{"compound": "zinc-blende SiGe", "method": "hybrid DFT (HSE06)", "computed electronic band gap [eV]": 1.09, "experiment": "Si0.5Ge0.5 (alloy, amorphous): optical gap 1.43 eV (film, hydrogenated a-Si,Ge:H, about 50 at.% Ge, magnetron sputtered, Tauc plot)"}
{"compound": "AlInAsSb", "space_group": "P3m1", "method": "DFT (PBEsol)", "computed electronic band gap [eV]": 0.00}
{"compound": "CdPbTe2", "space_group": "R3m", "system": "two-dimensional (2D) nanosheet, layer number N = 1", "method": "PBE+D3(BJ)", "computed electronic band gap [eV]": 0.98}
{"compound": "CrS2", "space_group": "I-42d", "system": "(110) surface, 9.0 Å film", "method": "DFT (PBE)", "computed electronic band gap [eV]": 0.00}
{"compound": "rock-salt scandium nitride(001) surface", "system": "thickness t = 15.8 Å", "method": "r²SCAN+D3(BJ)-ATM", "computed electronic band gap [eV]": 0.31, "experiment": "bulk ScN (Fm-3m): band gap 0.9 eV"}
{"compound": "TiZrHfN3(010) surface", "space_group": "Imm2", "system": "thickness t = 6.7 Å", "method": "r²SCAN+SOC", "computed electronic band gap [eV]": 0.00}
{"compound": "cadmium chloride", "space_group": "R-3m", "method": "DFT (LDA)", "computed electronic band gap [eV]": 3.07, "experiment": "band gap 6.4 eV (single crystal, near-normal-incidence reflectance)"}
{"compound": "HfSi2", "space_group": "Fddd", "system": "(100) surface, 5.1 Å film", "method": "DFT (PBE)", "computed electronic band gap [eV]": 0.00, "experiment": "bulk HfSi2 (Cmcm): band gap 0 eV (metallic, no gap)"}
{"compound": "gallium(II) sulfide", "system": "two-dimensional (2D) nanosheet", "method": "HSE06@PBE", "computed electronic band gap [eV]": 3.26}
{"compound": "MoWS2Se2", "space_group": "Pm", "method": "r²SCAN+D3(BJ)", "computed electronic band gap [eV]": 1.03, "experiment": "MoWS2Se2 (alloy, P63/mmc): optical gap 1.74 eV (nanostructure, UV-Vis absorbance)"}
{"compound": "In2Mg(010) surface", "space_group": "C2/m", "system": "thickness t = 4.3 Å", "method": "r²SCAN+D3(BJ)", "computed electronic band gap [eV]": 0.00}
{"compound": "TiPbCl6", "space_group": "R3", "system": "two-dimensional (2D) nanosheet, 2-layer", "method": "rev-vdW-DF2", "remark": "doubtful: the cells may differ in a second way, such as a distortion that only some of them made, so their differences needn't come from the stated change", "computed electronic band gap [eV]": 1.97}